Calculations on trigonal ordered Sn0.2Si0.8C (space group #156) with rev-vdW-DF2 yield a hole effective mass mh* harmonically averaged over directions of 0.607 m₀.
Calculations on trigonal ordered Cd0.5Hg0.5S0.5Se0.5 (space group #156) ((0001) biaxial strain, ε = -3%) with DFT (PBEsol) yield a strain energy of 14.12 meV per atom and an average in-plane stress (tensile positive) of -2.728 GPa.
With DFT (PBE), we obtain for tetragonal Na2MnNiO4 (space group #119) ((100) biaxial strain, ε = -0.8%) an electronic density of states near the Fermi level (within about 0.2 eV) of 0.266 states/eV per atom, a spin polarisation of the electronic states near the Fermi level of 25.70 % and a largest atomic spin magnetic moment of 3.348 μ_B.
Calculations on orthorhombic Zr2O3Se (space group #25) with SevenNet-0+D3(BJ) (machine-learned potential) (remark: without LO-TO splitting) yield an ω_max(Γ) of 749 cm⁻¹.
With PBE+D3(BJ), we obtain for trigonal TaSn2S3Se3 (space group #156) a formation energy of -0.56 eV per atom.
Calculations on monoclinic Pd3AgCu2Sn2 (space group #6) ((001) biaxial strain, ε = +1.6%) with MACE-MPA-0 (machine-learned potential) yield a V/N of 16.6 Å³ per atom.
Calculations on SnSiO4 (space group F-43m) with DFT (PBEsol) yield a CBM effective mass of 0.48 m₀.
Calculations on monoclinic Co2Pt3Ni (space group #12) with PET-OMat-S (machine-learned potential) yield a V/N of 13.5 Å³ per atom.
Calculations on cubic K2SnCl6 (space group Fm-3m) (+2% uniaxial strain along [111], other dimensions held) with DFT (r2SCAN) yield an average nearest-neighbor distance of 2.687 Å, a minimum distance from Sn to its nearest neighbors of 2.444 Å and a d_max from Sn to its first coordination shell of 2.444 Å.
Calculations on trigonal ordered In0.25Ga0.75Se (space group #156) with PBE+D3(BJ) yield a formation energy of -0.53 eV per atom.
Calculations on a sheet of CoSb2Te4 (-1.5% biaxial strain in its plane) with DFT (PBE) (remark: doubtful) yield an electronic density of states near the Fermi level (within about 0.2 eV) of 0.416 states/eV per atom.
Calculations on monoclinic ordered In0.5Ga0.25Al0.25N (space group #5) with GFN1-xTB (tight binding) yield a V/N of 14.7 Å³ per atom.
With DFT (PBE), we obtain for orthorhombic Ag5CuSn2 (space group #25) (+1% axial strain along [010] at fixed cross-section) an electronic density of states near the Fermi level (within about 0.2 eV) of 0.290 states/eV per atom, a strain energy of 0.553 meV per atom and a σ_uniaxial (tensile > 0) of 1.074 GPa.
Calculations on AlBNAs (space group P-6m2) (-1% uniaxial strain along [11-20]) with PET-OMat-S+D3(BJ) (machine-learned potential) yield a V/N of 14.8 Å³ per atom.
Calculations on monoclinic LuYTa2O8 (space group #5) with SevenNet-l3i5 (machine-learned potential) (remark: without LO-TO splitting) yield an ω_max(Γ) of 794 cm⁻¹.
With DFT (PBEsol), we obtain for hexagonal V2InC (space group #194) (+1.5% strain applied along the [1-100] axis) an electronic density of states near the Fermi level (within about 0.2 eV) of 0.645 states/eV per atom, a strain energy of 2.530 meV per atom and a σ_uniaxial (tensile > 0) of 4.101 GPa.
With DFT (PBEsol), we obtain for monoclinic Au10SnBi (space group #5) (+1.6% axial strain along [100] at fixed cross-section) an electronic density of states near the Fermi level (within about 0.4 eV) of 0.313 states/eV per atom.
Calculations on In3Al3P2Sb4 (space group P3m1) (at 1 GPa) with DFT (r2SCAN) (remark: doubtful: the gap is so narrow that the bands may be crossed or inverted) yield a theoretical Eg of 0.02 eV.
Calculations on rhombohedral ordered In0.5Al0.5As0.5Sb0.5 (space group #160) (-1.5% strain applied along the [0001] axis) with DFT (PBE) yield a strain energy of 1.749 meV per atom and a σ_uniaxial (tensile > 0) of -1.251 GPa.
Calculations on monoclinic silver carbonate (Ag2CO3) (space group #11) with DFT (PBEsol) (remark: without LO-TO splitting) yield an ω_max(Γ) of 1496 cm⁻¹.
Calculations on orthorhombic ordered Cd0.8Hg0.2S (space group #44) with DFT (PBEsol) yield a V/N of 24.8 Å³ per atom.
With PET-OMAD-S (machine-learned potential), we obtain for a two-dimensional (2D) nanosheet of ordered Bi2S0.5SeTe1.5 an in-plane ⟨Y2D⟩ of 49.81 N/m.
With SevenNet-0 (machine-learned potential), we obtain for monoclinic LaZrFe4Si4 (space group #12) a modulus of rigidity (Hill average) of 55.88 GPa and a VRH Young's modulus of 149.7 GPa.
Calculations on AlSb (space group Pa-3) with PBE+D4 yield an energy difference ΔE with respect to the wurtzite phase of 68.66 meV per atom.
With EAM (force field), we obtain for monoclinic TiW (space group #11) a V/N of 16.9 Å³ per atom.
Calculations on trigonal Sn2Pb3Si3 (space group #156) with DFT (LDA) yield a formation energy of 0.25 eV per atom.
With HSE06@PBE, we obtain for tetragonal barium oxide (BaO) (space group #129) a theoretical minimum direct band gap of 5.126 eV. Experiment gives BaO (NaCl type, Fm-3m) a smallest direct gap of 3.98 eV (single crystal, 2 K, direct gap at X point).
With PBE+D3(BJ), we obtain for tetragonal Li4BaN2 (space group #141) a hole effective mass mh* harmonically averaged over directions of 1.986 m₀.
Calculations on IrPtGeSi (space group Pm) (+2.4% biaxial strain in the (001) plane) with DFT (PBE) yield a lattice parameter a of 5.660 Å, a length of lattice vector b of 3.722 Å, a lattice parameter c of 6.078 Å, a volumetric mass density of 12.66 g cm⁻³, an average nearest-neighbor distance of 2.453 Å and a minimum distance from Si to its nearest neighbors of 2.408 Å.
With MACE-MPA-0 (machine-learned potential), we obtain for CsCl-type ruthenium aluminide ((001) biaxial strain, ε = +2.4%) a V/N of 14.1 Å³ per atom. When unstrained RuAl (Pm-3m) is measured, the volume is 13.39 Å³/atom (diffraction).
With DFT (LDA), we obtain for hexagonal LiNa2CuS2 (space group #187) (remark: doubtful: it includes the strain energy of another functional's geometry) a formation energy of -1.03 eV per atom.
Calculations on monoclinic PtCuAl2 (space group #10) with DFT (PBE) yield an electronic density of states near the Fermi level (within about 0.2 eV) of 0.322 states/eV per atom and a mean carrier speed at the Fermi energy of 7.387 10⁵ m/s.